We ran r2SCAN meta-GGA on Ag7ZnMnGa7O8S8 (P1) and found that its mean atomic volume is 17.7 Å³/atom. We ran r2SCAN meta-GGA on intermetallic Y4Pd7Pt8 (P4/m) and found that its mean atomic volume is 17.3 Å³/atom. When SiTeS (P-1) is calculated with r2SCAN+D4, the mean atomic volume is 29.8 Å³/atom. When Mg12Hf11CrB47C (Cm) is calculated with r2SCAN meta-GGA, the mean atomic volume is 9.7 Å³/atom. We ran r2SCAN meta-GGA on VAlSi14C16 (P3m1) and found that its mean atomic volume is 10.5 Å³/atom. We ran r2SCAN meta-GGA on Gd8Si4O19 (P21) and found that its mean atomic volume is 13.2 Å³/atom. When Zn9O8(OH)F (P1) is calculated with HSE06+D3, the mean atomic volume is 11.4 Å³/atom. When monoclinic beta-MoO3 is calculated with r2SCAN+U, the mean atomic volume is 13.2 Å³/atom. As measured, MoO3 (Pnma) has a volume of 12.68 Å³/atom (293 K, diffraction). We ran r2SCAN+rVV10 on intermetallic PtHgCd2 (Fm-3m) and found that its mean atomic volume is 18.6 Å³/atom. When Ra4Bi2RhIrO10 (C2) is calculated with r2SCAN meta-GGA, the mean atomic volume is 17.2 Å³/atom. We ran r2SCAN+rVV10 on cesium copper tungsten sulfide (Cs3CuWS5) (P21/m) and found that its mean atomic volume is 34.0 Å³/atom. We ran r2SCAN meta-GGA on intermetallic Li2Ir2Zn3Ga (Pn-3m) and found that its mean atomic volume is 13.4 Å³/atom. When ZnAlSbTe (P2221) is calculated with r2SCAN+rVV10, the mean atomic volume is 28.7 Å³/atom. When nickel oxide (Ni8O7) (Fm-3m) is calculated with r2SCAN meta-GGA, the mean atomic volume is 9.3 Å³/atom. When magnesium scandium hafnium nitride (MgScHfN3) (Imm2) is calculated with r2SCAN meta-GGA, the mean atomic volume is 11.2 Å³/atom. When Mg4Fe7V(SO4)8F8 (P-1) is calculated with r2SCAN+U, the mean atomic volume is 12.1 Å³/atom. We ran r2SCAN+U on mercury manganese oxide (Hg2Mn3O8) (C2/m) and found that its mean atomic volume is 11.7 Å³/atom. When CF (P63mc) is calculated with r2SCAN+rVV10, the mean atomic volume is 8.0 Å³/atom. When CF (I41/a) is measured, the volume is 12.62 Å³/atom (125 K, diffraction). We ran r2SCAN+rVV10 on Pb2La2O7 (Fd-3m) and found that its mean atomic volume is 15.0 Å³/atom. When barium hafnium oxide (Ba3Hf2O7) (I4/mmm) is calculated with r2SCAN meta-GGA, the mean atomic volume is 15.8 Å³/atom. When iron gallium boride (Fe22GaB6) (F-43m) is calculated with r2SCAN meta-GGA, the mean atomic volume is 10.5 Å³/atom. When rhenium boride (ReB3) (P-6m2) is calculated with DFT (PBEsol), the mean atomic volume is 8.3 Å³/atom. When NaCa6GdF16 (P-6m2) is calculated with PBE0, the mean atomic volume is 12.7 Å³/atom. When chromium ruthenium gallium germanide (CrRu15GaGe15) (R3) is calculated with r2SCANh, the mean atomic volume is 14.1 Å³/atom. When V2O5·H2O (P1) is calculated with r2SCAN+D4, the mean atomic volume is 10.5 Å³/atom. We ran r2SCAN+rVV10 on NaAlP2S6 (C2) and found that its mean atomic volume is 20.7 Å³/atom. We ran r2SCAN meta-GGA on KGdI4 (P-1) and found that its mean atomic volume is 41.9 Å³/atom. When LiInHfZrS6 (C2/c) is calculated with r2SCAN+rVV10, the mean atomic volume is 22.1 Å³/atom. When SiC (Iba2) is calculated with HSE06 hybrid DFT, the mean atomic volume is 10.8 Å³/atom. Experimentally, SiC (R3m) has a volume of 10.33 Å³/atom (diffraction). We ran r2SCAN meta-GGA on lead magnesium oxide (PbMg2O4) (Fd-3m) and found that its mean atomic volume is 11.9 Å³/atom. When lead rhodium oxide (PbRh3O6) (Cmcm) is calculated with r2SCAN meta-GGA, the mean atomic volume is 14.0 Å³/atom. When silver mercury iodide (AgHgI2) (P-1) is calculated with HSE06+D3, the mean atomic volume is 32.3 Å³/atom.